DFT results

- AlCu (P3m1): PBEsol lattice constant a 2.745 Å, lattice constant c 8.268 Å, density 5.574 g/cm³, mean distance to the nearest neighbour 2.531 Å [lab value: AlCu (η, C2/m): density 5.31 g/cm³]
- AlBP<sub>2</sub> (R3m), under biaxial strain of -1.5% in the (11-20) plane: PBE volume 16 Å³/atom
- BaCa<sub>3</sub>S<sub>4</sub> (Pm-3m): PET-OMAD-S (machine-learned potential) transverse speed of sound in a polycrystal 3.280 km/s, elastic Debye temperature 368.9 K
- TiHfCAs (P3m1): PBEsol calculated band gap 0.0 eV
- B1 LiCl: HSE06@PBE calculated band gap 7.9 eV [lab value: band gap 9.5 eV (NaCl structure, approximate value)]
- CaGeO<sub>3</sub> (R-3c): r2SCAN volume 14 Å³/atom [lab value: CaGeO3 (Pnma): volume 10.32 Å³/atom (diffraction)]
- NiAl<sub>5</sub> (P4/mmm): PBEsol density of states within about 0.2 eV of the Fermi level 0.384 states/eV per atom
- CaC<sub>2</sub>-I: PET-OMAD-S+D3(BJ) (machine-learned potential) volume 15 Å³/atom [lab value: CaC2 (P-1): volume 16.32 Å³/atom (diffraction)]